Simulation summary

PBE gives cubic palladium ditelluride (space group Pa-3) a lattice constant a of 6.690 Å. r2SCAN predicts that a trigonal Mo1 N2 V1(10-10) slab (space group P-3m1) (9.6 Å film) has a density of states within about 0.2 eV of the Fermi level of 0.477 states/eV per atom. PBE gives W substituting for Ta in TaNbRu2 (space group P4/mmm) (1 in 8) a lattice constant a of 3.049 Å, a lattice constant c of 6.896 Å, a mean distance from the doped site to its 8 nearest neighbours of 2.667 Å and a change in volume per atom of -0.287 %. PBEsol gives a tetragonal ordered Mg0.2Hg0.8Te(100) slab (space group I-4m2) (9.2 Å film) a mean distance to the nearest neighbour of 2.764 Å, a distance between the film's outermost nuclei of 7.501 Å and a shortest distance between two atoms of 2.748 Å. PBE gives a monoclinic Mg1 S3 Zn2(010) slab (space group Cm) (5.7 Å film) an ionization potential of 5.74 eV. r²SCAN+rVV10 gives orthorhombic Ge3 N2 O3 (space group Cmcm) an energy of formation of -0.97 eV per atom. PBEsol predicts that monoclinic Mg2 N4 Si1 Sn1 (space group P2_1) has a static permittivity of 9.9. PBEsol predicts that As on the Ge site (As_Ge) (site 1 of 3) in orthorhombic Ba1 Ge5 (space group Imma) (3.33% As) has a lattice constant a of 4.885 Å, a lattice constant b of 8.259 Å, a lattice constant c of 13.56 Å, a mean distance from the doped site to its 4 nearest neighbours of 2.659 Å and a change in volume per atom of 0.315 %. PBE predicts that Ga2ScAlP4 (space group I212121) (remark: doubtful: it includes the strain energy of another functional's geometry) has an energy of mixing from GaAlP2 and GaScP2 in the P-4m2 structure of 25.79 meV/atom. r2SCAN predicts that an orthorhombic aluminum niobate(010) slab (space group Cmmm) (13.2 Å film) has a calculated smallest direct gap of 2.056 eV. PBEsol predicts that monoclinic Bi2 Ge2 Se1 Te4 (space group Cm) has an energy of formation of -0.11 eV per atom. PBE gives a (11-20) film of Ni (about 8 Å thick, with Pd for the outermost Ni) a density of states within about 0.2 eV of the Fermi level of 1.946 states/eV per atom, a spin polarisation near the Fermi level of -83.51 % and a largest spin moment on one atom of 0.803 μB. PBE gives the neutral N vacancy (V_N) (next to 4 Hf and 2 Zr) in tetragonal C1 Hf3 N3 Zr1 (space group I4mm) (32-atom cell) a density of states within about 0.4 eV of the Fermi level of 0.296 states/eV per atom. HSE06 gives an orthorhombic ordered Sc0.5Ga0.5N(010) slab (space group Pmmn) (9.0 Å film) an ionization potential of 4.77 eV. PBEsol predicts that a trigonal Cd2 Hg1 S2 Se1(11-20) slab (space group P3m1) (6.3 Å film) has a surface energy of 0.37 J/m². vdW-DF2 predicts that a slab model of the (0001) surface of gallium (about 12 Å thick, with Al for the outermost Ga) (remark: doubtful) has a density of states within about 0.2 eV of the Fermi level of 0.429 states/eV per atom. PBEsol gives orthorhombic Si1 W1 Zr1 (space group Ima2) a lowest optical phonon at the zone centre (negative if imaginary) of 105.1 cm⁻¹. PBEsol gives an orthorhombic As1 Nb1 P1 Ta1(010) slab (space group Imm2) (6.8 Å film) a surface energy of 2.72 J/m². PBEsol predicts that a monoclinic ordered Si0.5Ge0.5(100) slab (space group C2/m) (11.9 Å film, hydrogen-capped) has an electron affinity of 3.57 eV. PBE predicts that the (100) surface of CoPdSi2 (space group P21) (9.3 Å film) has a mean distance to the nearest neighbour of 2.376 Å, a distance between the film's outermost nuclei of 7.720 Å and a shortest distance between two atoms of 2.301 Å. PBEsol predicts that the (001) surface of galena (lead(II) sulfide) (9.0 Å film) (remark: doubtful: it includes the strain energy of another functional's geometry) has a surface energy of 0.31 J/m². LDA gives a tetragonal C3 Sc1 Zr2(001) slab (space group I4/mmm) (6.9 Å film) a surface energy of 1.96 J/m². rev-vdW-DF2 predicts that monoclinic As3 Br2 Cl1 Mn2 P2 (space group Cm) has a density of states within about 0.4 eV of the Fermi level of 0.250 states/eV per atom, a spin polarisation near the Fermi level of 14.67 %, a largest spin moment on one atom of 3.982 μB and an energy of mixing from Mn2P2As3Cl3 and Mn2P2As3Br3 in the P31m structure of 0.525 meV/atom. PBEsol gives Pd at a substitutional site (Pd_Co) in cubic cobalt (space group Fm-3m) (1 in 27) a density of states within about 0.4 eV of the Fermi level of 1.115 states/eV per atom, a spin polarisation near the Fermi level of -62.67 %, a net spin moment of the cell of 42.85 μB and a largest spin moment on one atom of 1.660 μB. GFN1-xTB (tight binding) predicts that trigonal C12 Nb2 Si9 Ta1 (space group P31m) has a density of states within about 0.4 eV of the Fermi level of 0.415 states/eV per atom and an energy of mixing from TaSi3C4 and NbSi3C4 in the P3m1 structure of -9.959 meV/atom. PBEsol gives hexagonal As1 Fe1 Pt1 (space group P-62m) a net moment of 0.93 μB per atom. LDA predicts that an orthorhombic Sc1 Sn2 V1(100) slab (space group Pmn2_1) (6.4 Å film) (remark: doubtful: it includes the strain energy of another functional's geometry) has a surface energy of 0.98 J/m². MACE-MPA-0 (machine-learned potential) predicts that In2Al3AsSb4 (space group R3m) has a bulk modulus of 47 GPa. Measurements on Zn0.5Cd0.5Se (alloy, F-43m) find a band gap of 2.1 eV (experimental value quoted from Adachi's 2009 compilation). LDA gives tetragonal ordered Zn0.5Cd0.5Se (space group P-4m2) a calculated band gap of 0.70 eV. PBE gives an orthorhombic Br4 Tl1 Y1(010) slab (space group Cmmm) (10.5 Å film) (remark: doubtful: it includes the strain energy of another functional's geometry) a surface energy of 0.01 J/m². SevenNet-l3i5 (machine-learned potential) gives orthorhombic Fe2 Pd1 Pt5 (space group Fmmm) an energy of formation of -0.11 eV per atom. PBE gives the neutral Ba vacancy (V_Ba) in tetragonal BST50 (space group P4mm) (40-atom cell) a mean outward shift of the defect site's first shell of neighbours of 0.046 Å and a largest shift of a host atom of 0.073 Å.